NiSi₂ (space group Fm3̄m, No. 225) by AM05 → elastic constant C44 79.45 GPa, Poisson's ratio (Hill average) 0.350, longitudinal speed of sound in a polycrystal 6.921 km/s, transverse speed of sound in a polycrystal 3.328 km/s, elastic Debye temperature 474.2 K
TaP (space group I4₁md, No. 109) by r²SCAN → elastic constant C44 120.7 GPa, Poisson's ratio (Hill average) 0.255, longitudinal speed of sound in a polycrystal 5.854 km/s, transverse speed of sound in a polycrystal 3.358 km/s, elastic Debye temperature 443.1 K
CsCl-type AgLu by GGA-PBE → elastic constant C44 39.31 GPa, Poisson's ratio (Hill average) 0.314, longitudinal speed of sound in a polycrystal 3.335 km/s, transverse speed of sound in a polycrystal 1.737 km/s, elastic Debye temperature 204.6 K
Al₂W₃Hf₃C₄ (space group P3m1, No. 156) by SevenNet-l3i5 (machine-learned potential) → elastic constant C44 46.22 GPa, Poisson's ratio (Hill average) 0.381, longitudinal speed of sound in a polycrystal 4.397 km/s, transverse speed of sound in a polycrystal 1.927 km/s, elastic Debye temperature 268.7 K
ZnCdS₂ (space group P3m1, No. 156) by Stillinger-Weber (force field) → elastic constant C44 30.84 GPa
Ca₂SrPBi (space group P4/mmm, No. 123) by LDA → elastic constant C44 14.55 GPa, Poisson's ratio (Hill average) 0.257, longitudinal speed of sound in a polycrystal 4.089 km/s, transverse speed of sound in a polycrystal 2.338 km/s, elastic Debye temperature 248.8 K
Al₂InScN₄ (space group P3m1, No. 156) by PET-OMAD-S (machine-learned potential) → elastic constant C44 52.58 GPa, Poisson's ratio (Hill average) 0.324, longitudinal speed of sound in a polycrystal 7.471 km/s, transverse speed of sound in a polycrystal 3.815 km/s, elastic Debye temperature 546.9 K
SnGe (space group P63mc) by PET-OMAD-S (machine-learned potential) → elastic constant C44 22.19 GPa, Poisson's ratio (Hill average) 0.281, Vickers hardness (empirical estimate) 3.690 GPa, longitudinal speed of sound in a polycrystal 3.791 km/s, transverse speed of sound in a polycrystal 2.094 km/s, elastic Debye temperature 227.4 K
Ga₄PAs₂Sb (space group R3m, No. 160) by SevenNet-l3i5 (machine-learned potential) → elastic constant C44 26.44 GPa
MoVN₂ (space group R3̄m, No. 166) by PET-OMAD-S (machine-learned potential) → elastic constant C44 129.0 GPa, Poisson's ratio (Hill average) 0.382, longitudinal speed of sound in a polycrystal 7.366 km/s, transverse speed of sound in a polycrystal 3.224 km/s, elastic Debye temperature 518.0 K
fcc Au by GGA-PBE → elastic constant C44 27.47 GPa, Poisson's ratio (Hill average) 0.435, longitudinal speed of sound in a polycrystal 3.021 km/s, transverse speed of sound in a polycrystal 1.022 km/s, elastic Debye temperature 132.3 K [expt.: C44 40 GPa (single crystal), Poisson's ratio 0.42 (fcc), longitudinal speed of sound 3.24 km/s (polycrystal, 295 K), transverse speed of sound 1200 m/s (293 K, hard-drawn), Debye temperature 178 K (fcc, 298 K, calorimetric)]
Ga₂Pd (space group I4/mcm, No. 140) by PET-MAD-S 1.6 (machine-learned potential) → elastic constant C44 34.02 GPa, Poisson's ratio (Hill average) 0.387, longitudinal speed of sound in a polycrystal 4.029 km/s, transverse speed of sound in a polycrystal 1.732 km/s, elastic Debye temperature 230.5 K